At the MACE-MPA-0 (machine-learned potential) level, orthorhombic chromium boride Cr$_{3}$B$_{4}$ [Immm] shows a volume of 7.9 Å³ per atom. Experiment gives it a volume of 8.20 Å³/atom (diffraction). According to r2SCAN, Ru2Cu3Al5 [C2/m] has a volume of 14.0 Å³ per atom. At the SevenNet-l3i5 (machine-learned potential) level, Rh6NiAl5 [Cmmm] shows a volume of 13.5 Å³ per atom. At the PBEsol level, orthorhombic ordered ScTe$_{0.375}$Se$_{0.625}$ [Imm2] shows a volume of 21.5 Å³ per atom. According to r2SCAN, tetragonal magnesium mercury zinc selenide MgHg$_{2}$ZnSe$_{4}$ [I$\bar{4}$2m] has a volume of 27.0 Å³ per atom. According to PBEsol, Mn3Fe5Co [Imm2] has a volume of 10.7 Å³ per atom. At the PET-MAD-S 1.6 (machine-learned potential) level, tetragonal Lu-Pb compound LuPb$_{2}$ [I4/mmm] (remark: doubtful: it relaxed to a cell whose proportions differ from the given one's by over 8%) shows a volume of 27.8 Å³ per atom. Measurements on it find a volume of 30.03 Å³/atom (diffraction). At the PBEsol level, tetragonal lithium lanthanum oxide LiLaO$_{2}$ [P4/nmm] shows a volume of 14.2 Å³ per atom. According to r2SCAN+D3(BJ), monoclinic ordered HfS$_{1.5}$Se$_{0.5}$ [P2$_{1}$/m] has a volume of 23.2 Å³ per atom. According to PET-OMAD-S (machine-learned potential), monoclinic indium gallium aluminum arsenide In$_{3}$GaAl$_{2}$As$_{6}$ [Cm] has a volume of 25.4 Å³ per atom. According to r2SCAN+SOC, TaNbW2 [Fm-3m] has a volume of 16.8 Å³ per atom. According to PBEsol, orthorhombic Cd1 Hg1 S1 Se1 [Pmn2$_{1}$] has a volume of 26.7 Å³ per atom.